Benchmark for YVO4 (I41/amd)

Lattice thermal conductivity at 300 K: calculated: Boltzmann equation in PET-OMat (on a structure that the potential relaxed and DFT didn't), by the Boltzmann equation in a learned potential 7 W/(m K); Boltzmann equation in PET-MAD, on a structure that the potential relaxed and DFT didn't, by the Boltzmann equation in a learned potential 9.21 W/(m K) | experiment: 9.6 W/(m K) (thermal conductivity, zircon, single crystal, along a, 300 K, undoped); 7 W/(m K) (thermal conductivity, single crystal, along a, undoped, approximate literature average); 12.1 W/(m K) (thermal conductivity, along c, 295 K, quasi-one-dimensional flash method)